Q: What does r²SCAN+rVV10 give for Cs₂I₃Br (space group C2/m, no. 12)?
A: The formation energy is -1.26 eV per atom.

Q: What does vdW-DF3-opt2 give for orthorhombic perovskite KCaF₃?
A: The formation energy is -3.63 eV per atom.

Task: estimate the r²SCAN result for the yttrium titanium boride YTiB₄ (space group P6/mmm, no. 191).
Answer: formation energy -0.84 eV per atom

Experiment gives PbS (Fm-3m) a formation enthalpy of -0.508 eV per atom (give or take 0.023, at 298 K, by oxide melt solution calorimetry).
Q: What does GGA-PBEsol give for the lead sulfide PbS (space group Cmcm, no. 63)?
A: The formation energy is -0.51 eV per atom.

Task: estimate the r²SCAN+rVV10 result for LiBiNb2S4 (space group R-3m).
Answer: formation energy -1.25 eV per atom

Q: What does optB86b-vdW give for the calcium lanthanum phosphide Ca₂LaP₂ (space group P3̄m1, no. 164)?
A: The formation energy is -1.19 eV per atom.

Q: What does r²SCAN give for the protactinium tungsten boride PaWB₂ (space group Pnma, no. 62)?
A: The formation energy is -0.42 eV per atom.

Q: What does r²SCAN+rVV10 give for Cs2K5O2I3 (space group I4/mmm)?
A: The formation energy is -1.51 eV per atom.